{"compound": "SrSnZnSb2", "space_group": "Cmc2_1", "method": "PBEsol", "atomic volume [A^3/atom]": 28.0}
{"compound": "CoIn2", "space_group": "Fddd", "system": "under 2.5 GPa pressure", "method": "r2SCAN", "atomic volume [A^3/atom]": 17.6, "experimental value": "CoIn2 (Fddd) at ambient pressure: volume 18.46 Å³/atom (diffraction)"}
{"compound": "HfZr3P4", "space_group": "P-3m1", "system": "ordered P-3m1 structure with 20% unlike-atom pairs", "method": "PET-OMAD-S (machine-learned potential)", "atomic volume [A^3/atom]": 18.0}
{"compound": "Sr2RhPt3Si4", "space_group": "P-4m2", "method": "HSE06", "atomic volume [A^3/atom]": 17.8}
{"compound": "Co4Pd", "space_group": "R-3m", "method": "r2SCAN", "atomic volume [A^3/atom]": 11.8}
{"compound": "Sc3In2Al2N7", "space_group": "R3m", "method": "PET-OMAD-S (machine-learned potential)", "atomic volume [A^3/atom]": 10.7}
{"compound": "corundum-type V2O3", "system": "ε_[11-20] = +1%, uniaxial", "method": "r2SCAN", "atomic volume [A^3/atom]": 10.1, "experimental value": "unstrained V2O3 (R-3c): volume 9.86 Å³/atom (diffraction)"}
{"compound": "CaLaIr4As4", "space_group": "P4/mmm", "system": "(001) biaxial strain, ε = +3%", "method": "r2SCAN", "atomic volume [A^3/atom]": 19.8}
{"compound": "Ag2TaPO6", "space_group": "C2/m", "method": "HSE06", "atomic volume [A^3/atom]": 13.8}
{"compound": "Mo4Ag3", "space_group": "Fmmm", "method": "HISS", "atomic volume [A^3/atom]": 16.0}
{"compound": "NbV2P", "space_group": "Cmcm", "method": "PBEsol", "atomic volume [A^3/atom]": 13.8}
{"compound": "ZrSnPtS6", "space_group": "P3m1", "system": "(0001) biaxial strain, ε = -0.5%", "method": "r2SCAN+D3(BJ)", "atomic volume [A^3/atom]": 21.2}
{"compound": "Pt2Cu4Al9", "space_group": "P-3m1", "method": "PBEsol", "atomic volume [A^3/atom]": 15.1}
{"compound": "Au4Ga", "space_group": "I-42m", "method": "PET-OMat-S (machine-learned potential)", "atomic volume [A^3/atom]": 19.3}
{"compound": "Zr3Rh2PdAlIn2", "space_group": "Amm2", "system": "+1% biaxial strain in the (001) plane", "method": "HSE06", "atomic volume [A^3/atom]": 18.6}
{"compound": "HfW2O8", "space_group": "P-3m1", "method": "r2SCAN+D3(BJ)", "atomic volume [A^3/atom]": 15.8}